MgO<sub>2</sub>Zn (Pmn2<sub>1</sub>, no. 31)
functional: HSE06@PBE
calculated direct band gap: 3.530 eV
observed: MgO2Zn (alloy, P63mc): band gap 4.5 eV (film)

cubic BaO<sub>3</sub>Zr (Pm-3m, no. 221), starting from the Pm-3m structure
functional: MACE-MPA-0 (machine-learned potential)
formation energy from the elements: -3.4 eV atom⁻¹
observed: formation enthalpy -1780 kJ/mol, or -3.689 eV/atom (298 K, Barin's thermochemical tables)

Al<sub>2</sub>Cu<sub>3</sub>Ru<sub>3</sub> (R-3m, no. 166)
functional: PET-OMat-S (machine-learned potential)
VRH shear modulus G: 43.92 GPa
Young's modulus (Voigt–Reuss–Hill average): 122.0 GPa
c<sub>11</sub>: 289.3 GPa
c<sub>12</sub>: 120.9 GPa
c<sub>13</sub>: 123.8 GPa
c<sub>33</sub>: 337.2 GPa

Hf2Nb2Si3Ge (Pm)
functional: SevenNet-l3i5 (machine-learned potential)
formation energy from the elements: -0.7 eV atom⁻¹

Sc2InAlO6 (P-6m2)
functional: SevenNet-l3i5 (machine-learned potential)
c<sub>44</sub>: 79.28 GPa

AlAsInP (Pmm2, no. 25), P = 1.5 GPa
functional: PBE+D3(BJ)
calculated direct band gap: 1.185 eV

SiBr4 (P21/c), at 0.5 GPa
functional: r2SCAN+D3(BJ)
calculated direct band gap: 4.750 eV

O<sub>5</sub>WZr (Pm, no. 6), (100) biaxial strain, ε = -3%
functional: PBEsol
mean in-plane stress (negative in compression): -6.708 GPa